We ran PBE on TiSiC2 (space group P63mc) (at 8 GPa) and found that its lowest optical phonon frequency at Γ (imaginary shown as negative) is 99.29 1/cm.
We ran GLLB-SC on B12PbSn (space group #123) (remark: doubtful) and found that its electron effective mass m* is 0.27 m_0.
When HfZr3O8 (space group I-42m) (at 3 GPa) is calculated with PBEsol, the computed direct gap Eg,dir is 4.094 eV.
When Nb2Se3 (niobium selenide) (space group #11) (-1.2% uniaxial strain along [100]) is calculated with r²SCAN, the computed energy gap is 0.00 eV. Measurements on unstrained Nb2Se3 (P21/m) find a band gap of 0 eV (a metal, no gap).
When HfZrSe2Te2 (space group #10) (+1.2% uniaxial strain along [001]) is calculated with revTPSS, the average DOS within approximately ±0.2 eV of the Fermi level is 0.137 states/eV per atom.
We ran r²SCAN on TiWGe (titanium tungsten germanide) (space group #189) (-1% biaxial strain in the (11-20) plane) and found that its average DOS within approximately ±0.2 eV of the Fermi level is 0.752 states/eV per atom, its energy difference ΔE with respect to the unstrained lattice is 2.681 meV atom⁻¹ and its mean in-plane stress (negative in compression) is -2.663 GPa.
We ran r²SCAN on beta-Si3N4 (space group P63/m) (remark: doubtful: it includes the strain energy of another functional's geometry) and found that its relative energy E_rel (reference: P31c structure) is -3.30 meV atom⁻¹.
We ran PBE on antifluorite Cu2Se and found that its formation energy per atom is 0.01 eV per atom. As measured, it has a formation enthalpy of -55 kJ/mol (α cubic).
When the Hf-Ta-Fe compound HfTaFe4 (space group #186) (+1.5% biaxial strain in the (0001) plane, other dimensions held) is calculated with PBE, the average DOS within approximately ±0.4 eV of the Fermi level is 1.072 states/eV per atom, the DOS spin polarization near EF is -9.45 %, the largest local spin magnetic moment μ_spin is 1.858 μB and the mean in-plane stress (negative in compression) is 5.065 GPa.
When a 2D sheet of HfSSe (-0.8% uniaxial strain along a shortest lattice vector) is calculated with LDA (remark: without LO-TO splitting), the highest-frequency Γ mode without LO–TO splitting is 315 1/cm.
We ran SCAN on GeCo (space group #221) and found that its total magnetic moment per atom is 0.47 Bohr magnetons per atom.
When CoNiO2 (cobalt nickel oxide) (space group #10) (-1.2% biaxial strain in the (001) plane) is calculated with LDA, the largest local spin magnetic moment μ_spin is 2.216 μB, the energy difference ΔE with respect to the unstrained lattice is 3.325 meV atom⁻¹ and the mean in-plane stress (negative in compression) is -5.556 GPa.
When GaFe3O6 (gallium iron oxide) (space group #146) is calculated with PBE, the total magnetic moment per atom is 0.50 Bohr magnetons per atom.
We ran LDA on Sn2PtS6 (tin platinum sulfide) (space group #164) and found that its computed direct gap Eg,dir is 1.418 eV.
We ran PBE on pyrochlore Lu2Ti2O7 (space group Fd-3m) (-3% biaxial strain in the (001) plane) and found that its energy difference ΔE with respect to the unstrained lattice is 26.11 meV atom⁻¹ and its mean in-plane stress (negative in compression) is -12.48 GPa.
We ran PBE on In2PAs (space group Cm) (+1% uniaxial strain along [100]) and found that its energy difference ΔE with respect to the unstrained lattice is 0.638 meV atom⁻¹ and its uniaxial stress σ (positive in tension) is 0.739 GPa.